Calculated properties

platinum diantimonide [P-3m1, trigonal] was studied in DFT-PBE (remark: doubtful), where its lattice constant a equals 3.995 Å and its lattice constant c equals 5.314 Å.
Within DFT-PBEsol, ordered Ge0.5Sn0.5Si2N4 [P1, triclinic] is found to have a lattice constant a of 5.775 Å, a lattice constant b of 5.803 Å, a lattice constant c of 5.808 Å, a density of 4.599 g/cm³, a mean distance to the nearest neighbour of 1.762 Å and a shortest distance from Si to its first shell of neighbours of 1.699 Å.
dialuminum triselenide [P6_1, hexagonal] (P = 2 GPa) was studied in DFT (LDA), where its lattice constant a equals 6.640 Å, its lattice constant c equals 17.56 Å, its density equals 4.324 g/cm³ and its mean distance to the nearest neighbour equals 2.368 Å. Experiment gives Al2Se3 (defect wurtzite, P63mc) at ambient pressure a density of 3.91 g/cm³.
Within DFT-r2SCAN, ordered SrZr0.5Ti0.5O3 [Pmm2, orthorhombic] is found to have a lattice constant a of 4.042 Å, a lattice constant b of 7.999 Å, a lattice constant c of 4.113 Å, a density of 5.124 g/cm³, a mean distance to the nearest neighbour of 2.095 Å and a shortest distance from Sr to its first shell of neighbours of 2.684 Å.
Within DFT-PBEsol, monoclinic GaAlO3 [C2/m] (+1.5% biaxial strain in the (001) plane) is found to have a lattice constant a of 12.30 Å, a lattice constant b of 3.045 Å, a lattice constant c of 5.675 Å, a density of 4.654 g/cm³, a mean distance to the nearest neighbour of 1.815 Å and a shortest distance from Ga to its first shell of neighbours of 1.944 Å.
Ge2SiC [Cm, monoclinic] was studied in DFT-r2SCAN, where its lattice constant a equals 12.09 Å, its lattice constant b equals 3.528 Å, its lattice constant c equals 6.185 Å, its density equals 4.737 g/cm³, its mean distance to the nearest neighbour equals 2.066 Å and its β of the conventional cell equals 99.88 °.
NaLiSiH6 [F-43m, cubic] (uniaxial strain ε = +1% along [111]) was studied in DFT-PBE, where its lattice constant a equals 7.071 Å, its density equals 1.204 g/cm³, its mean distance to the nearest neighbour equals 1.740 Å, its shortest distance from Li to its first shell of neighbours equals 1.924 Å, its longest distance from Li to its first shell of neighbours equals 1.935 Å and its mean transverse strain equals -0.202 %.
Eu3Pd5Si [Imma] was studied in PBE+U, where its lattice constant a equals 7.684 Å, its lattice constant b equals 13.11 Å and its lattice constant c equals 7.644 Å.
EuFeCo3C [P6/mmm, hexagonal] was studied in PBE+U, where its lattice constant a equals 5.166 Å and its lattice constant c equals 6.607 Å.
BaPbF4 [P4/nmm, tetragonal] was studied in PBE+D3(BJ), where its lattice constant a equals 4.597 Å, its lattice constant c equals 10.11 Å, its density equals 6.537 g/cm³ and its mean distance to the nearest neighbour equals 2.401 Å.
RbOs2O6 β-pyrochlore was studied in DFT-PBEsol, where its lattice constant a equals 10.15 Å, its density equals 7.146 g/cm³, its mean distance to the nearest neighbour equals 2.049 Å, its shortest distance from Os to its first shell of neighbours equals 1.912 Å and its longest distance from Os to its first shell of neighbours equals 1.912 Å. In experiments on it, a = 10.108 Å (2 K, diffraction).
Within DFT-PBEsol, caesium silver antimony chloride double perovskite is found to have a lattice constant a of 10.57 Å, a density of 3.982 g/cm³ and a mean distance to the nearest neighbour of 2.861 Å. As measured, Cs2AgSbCl6 (Fm-3m) has a = 10.701 Å (powder X-ray diffraction).
Within DFT-PBEsol, a sheet of Sb2STe2 is found to have a lattice constant a of 4.115 Å, a mean distance to the nearest neighbour of 2.886 Å, a height between the outermost atoms of 7.097 Å, a shortest distance from Sb to its first shell of neighbours of 2.686 Å and a longest distance from Sb to its first shell of neighbours of 3.129 Å.
Within DFT-PBEsol, an ultrathin sheet of tantalum disulphide is found to have a lattice constant a of 3.297 Å, a mean distance to the nearest neighbour of 2.460 Å, a height between the outermost atoms of 3.117 Å, a shortest distance from S to its first shell of neighbours of 2.460 Å and a longest distance from S to its first shell of neighbours of 2.460 Å.
Si2CGe [P3m1, trigonal] (uniaxial strain ε = -2.25% along [0001]) was studied in DFT-PBE, where its lattice constant a equals 3.493 Å, its lattice constant c equals 23.23 Å, its density equals 3.810 g/cm³, its mean distance to the nearest neighbour equals 2.056 Å, its shortest distance from Si to its first shell of neighbours equals 1.883 Å and its longest distance from Si to its first shell of neighbours equals 2.340 Å.
Within DFT-PBEsol, Ba2NbSnO6 [P4/mmm, tetragonal] (biaxial ε∥ = -2.25%, (001) plane) is found to have a lattice constant a of 4.055 Å, a density of 6.998 g/cm³ and a mean distance to the nearest neighbour of 2.197 Å.